Simulation summary

Compound	Symmetry	Case	Theory	Formation energy per atom [eV per atom]	observed
orthorhombic Ni₄SrSi	Pnma, orthorhombic	-	r²SCAN	-0.2	-
rhombohedral RuIn₂O₆	R3̄m, rhombohedral	-	r²SCAN	-1.2	-
orthorhombic GaBa₃As₃	Pnma, orthorhombic	-	HSEsol	-1.2	-
ErH2(BH4)	Pban	-	HSE06+D3	-0.4	-
SrRu2SiBi2	P1	-	r²SCAN	-0.5	-
Ac2NI3	Pbcn	-	vdW-DF-cx	-1.6	-
rhombohedral SnMgN₂	R3̄m, rhombohedral	-	r2SCAN+rVV10	-0.5	-
triclinic NbSnO₃	P1̄, triclinic	-	r2SCAN+rVV10	-2.2	-
orthorhombic SnZnCaN₂	Pbca, orthorhombic	-	r²SCAN	-0.6	-
triclinic TiCa₃OS₄	P1, triclinic	-	r²SCAN	-2.4	-
monoclinic IrTa	P2₁/m, monoclinic	-	r²SCAN	-0.7	-
rhombohedral InMnZn₂CuO₅	R3m, rhombohedral	-	r2SCAN+U	-1.6	-
I-Cu2WS4	I-42m	-	r2SCAN+rVV10	-0.5	-
monoclinic V₂O₅	P2, monoclinic	no spin	r2SCAN+rVV10	-2.5	V2O5 (Pmmn): formation enthalpy -1552 kJ/mol (298 K)
PdIn2Se4	P-3m1	-	r2SCAN+rVV10	-0.5	-
tetragonal GaAgS₂	I4/mcm, tetragonal	-	r²SCAN	-0.5	GaAgS2 (I-42d): formation enthalpy -302.8 kJ/mol (298 K, EMF)
CoInTeO5	P21/c	-	r2SCAN+U+rVV10	-1.4	-
Fe3Au	Pm-3m	-	r²SCAN	0.1	-
SrYSnSb3	P3m1	-	r²SCAN	-0.8	-
Al2HfSe5	C2/m	-	r2SCAN+rVV10	-1.2	-
Mg4CoFe10O20	I41/a	-	r2SCAN+U	-2.0	-
tetragonal Mn₂LiO₄	P4₁, tetragonal	-	r2SCAN+U	-2.1	Mn2LiO4 (Fd-3m): formation enthalpy -2.044 eV/atom (298 K)
cubic GaCuF₆	Fm3̄m, cubic	-	r²SCAN	-2.2	-
LaCu5Si	Pnma	-	r²SCAN	-0.2	-
trigonal BiCo₅Ti	P3, trigonal	-	r²SCAN	0.0	-
triclinic V₃As₂Se₃	P1̄, triclinic	-	r2SCAN+rVV10	-0.7	-
monoclinic Sn₄Se₇	C2, monoclinic	-	vdW-DF3-opt2	-0.3	-
NiTi2V2N3	P21/m	-	r²SCAN	-1.3	-
Bi2CrS4	P-1	-	r2SCAN+rVV10	-0.6	-
monoclinic AlBe₃Mn₁₂Nb₈	P2/m, monoclinic	-	r²SCAN	-0.1	-
perovskite NiGdO₃	Pnma, orthorhombic	-	r²SCAN	-2.5	-
monoclinic Ti₂BaSe₅	P2₁/m, monoclinic	-	r2SCAN+rVV10	-1.6	-